{"formula": "Ta6CN5", "sg": "P-31m", "xc": "vdW-DF-cx", "density of states within about 0.4 eV of the Fermi level [states/eV per atom]": 0.263}
{"formula": "BaSi₂", "sg": "P6₃/mmc", "case": "same cell size and shape as SrSi₂", "xc": "HSE06", "density of states within about 0.4 eV of the Fermi level [states/eV per atom]": 0.263}
{"formula": "RhCdIn", "sg": "Imma", "xc": "HSE06", "density of states within about 0.4 eV of the Fermi level [states/eV per atom]": 0.270, "shear modulus (Hill average) [GPa]": 48.23, "Young's modulus (Hill average) [GPa]": 125.1, "highest zone-centre vibration of the computed cell [cm⁻¹]": 231.1, "energy of mixing from RhIn2 and RhCd2 in the I4/mcm structure [meV/atom]": -57.91, "Poisson's ratio (Hill average)": 0.297}
{"formula": "Co₄AlGa₂Ge", "sg": "Pmmm", "xc": "PBEsol+SOC", "density of states within about 0.4 eV of the Fermi level [states/eV per atom]": 0.578, "largest spin moment on one atom [μB]": 0.447, "largest orbital moment on one atom, in size [μB]": 0.021}
{"formula": "Mg₃La₃AlGa₂Si₃", "sg": "C2", "xc": "r2SCAN+SOC", "density of states within about 0.4 eV of the Fermi level [states/eV per atom]": 0.360}
{"formula": "ScCuCo₂C", "sg": "P4/mmm", "xc": "PBEsol+SOC", "density of states within about 0.4 eV of the Fermi level [states/eV per atom]": 0.745}
{"formula": "IrRhPt₁₀", "sg": "I4/mmm", "case": "biaxially strained by -1.5% in the (001) plane", "xc": "optB86b-vdW", "density of states within about 0.4 eV of the Fermi level [states/eV per atom]": 1.483}
{"formula": "CaF2-type NiSi₂", "xc": "HSE06", "density of states within about 0.4 eV of the Fermi level [states/eV per atom]": 0.231}
{"formula": "WZr₃Se₄Te₄", "sg": "P3m1", "xc": "SCAN+rVV10", "density of states within about 0.4 eV of the Fermi level [states/eV per atom]": 0.445}
{"formula": "Hf2PdSb3", "sg": "P-4m2", "xc": "vdW-DF2", "density of states within about 0.4 eV of the Fermi level [states/eV per atom]": 0.577}
{"formula": "AgIn₂NiBiSb", "sg": "C2", "xc": "BEEF-vdW", "density of states within about 0.4 eV of the Fermi level [states/eV per atom]": 0.515, "energy of mixing from AgIn2NiBi2 and AgIn2NiSb2 in the F222 structure [meV/atom]": -1.792}
{"formula": "Sr₂Ni₂In₃Sn₃", "sg": "C2", "xc": "r²SCAN", "density of states within about 0.4 eV of the Fermi level [states/eV per atom]": 0.406, "highest zone-centre vibration of the computed cell [cm⁻¹]": 227.6, "energy of mixing from SrNiSn3 and SrNiIn3 in the I4mm structure [meV/atom]": -18.44}
{"formula": "MgFe2O3", "sg": "Immm", "xc": "r2SCAN+rVV10", "remark": "doubtful: the run may have ended in a false, metastable or unconverged electronic or spin state", "density of states within about 0.4 eV of the Fermi level [states/eV per atom]": 0.378, "spin polarisation near the Fermi level [%]": -99.99}
{"formula": "MnGa₄", "sg": "Im3̄m", "case": "under 2 GPa", "xc": "WC", "density of states within about 0.4 eV of the Fermi level [states/eV per atom]": 0.409, "largest spin moment on one atom [μB]": 1.026, "observed": "MnGa4 (cubic PtHg4 type, Im-3m) at ambient pressure: ordered moment 0.8 μB (for Mn, 1.5 K, neutron powder diffraction)"}
{"formula": "La₄Y₄Bi₃Sb", "sg": "I4mm", "xc": "r²SCAN", "density of states within about 0.4 eV of the Fermi level [states/eV per atom]": 0.890, "highest zone-centre vibration of the computed cell [cm⁻¹]": 177.3, "energy of mixing from LaYBi and LaYSb in the P4/nmm structure [meV/atom]": 1.096}
{"formula": "Ni₃PdIn₈", "sg": "Pm3̄m", "xc": "WC", "remark": "doubtful", "density of states within about 0.4 eV of the Fermi level [states/eV per atom]": 0.402}
{"formula": "LiCuZn₂", "sg": "Immm", "xc": "HSE06", "density of states within about 0.4 eV of the Fermi level [states/eV per atom]": 0.230, "shear modulus (Hill average) [GPa]": 42.17, "Young's modulus (Hill average) [GPa]": 106.1, "highest zone-centre vibration of the computed cell [cm⁻¹]": 404.6, "Poisson's ratio (Hill average)": 0.259, "longitudinal speed of sound in a polycrystal [km/s]": 4.548}
{"formula": "Co₃Pt₆CuNi₂", "sg": "C2/m", "xc": "GGA-PBEsol", "density of states within about 0.4 eV of the Fermi level [states/eV per atom]": 1.147, "spin polarisation near the Fermi level [%]": -52.05, "shear modulus (Hill average) [GPa]": 111.5, "Young's modulus (Hill average) [GPa]": 291.2, "highest zone-centre vibration of the computed cell [cm⁻¹]": 255.4, "largest spin moment on one atom [μB]": 1.925}
{"formula": "Ta10CoCu", "sg": "C2/m", "xc": "GGA-PBEsol", "density of states within about 0.4 eV of the Fermi level [states/eV per atom]": 0.778, "spin polarisation near the Fermi level [%]": -1.70, "shear modulus (Hill average) [GPa]": 67.87, "Young's modulus (Hill average) [GPa]": 183.7, "highest zone-centre vibration of the computed cell [cm⁻¹]": 192.5, "largest spin moment on one atom [μB]": 0.685}
{"formula": "TiAg₃", "sg": "P6₃/mmc", "xc": "PBEsol+SOC", "density of states within about 0.4 eV of the Fermi level [states/eV per atom]": 0.992, "largest spin moment on one atom [μB]": 0.760, "largest orbital moment on one atom, in size [μB]": 0.008}
{"formula": "BaSrPt₂Ni₂", "sg": "Imm2", "xc": "GGA-PBEsol", "density of states within about 0.4 eV of the Fermi level [states/eV per atom]": 0.631, "highest zone-centre vibration of the computed cell [cm⁻¹]": 192.5, "energy of mixing from SrPtNi and BaPtNi in the Imma structure [meV/atom]": 12.71}
{"formula": "HfTiNbPd", "sg": "Cmm2", "xc": "r2SCAN+rVV10", "density of states within about 0.4 eV of the Fermi level [states/eV per atom]": 0.911}
{"formula": "Ta₂ZrN₃", "sg": "P6₃/mmc", "case": "same cell size and shape as Ta₂NbN₃", "xc": "r²SCAN", "density of states within about 0.4 eV of the Fermi level [states/eV per atom]": 0.326}
{"formula": "Cu₂InAuSn₂", "sg": "P4̄m2", "xc": "GGA-PBEsol", "density of states within about 0.4 eV of the Fermi level [states/eV per atom]": 0.324, "highest zone-centre vibration of the computed cell [cm⁻¹]": 192.7, "energy of mixing from CuInSn and CuAuSn in the P42/mmc structure [meV/atom]": -9.826}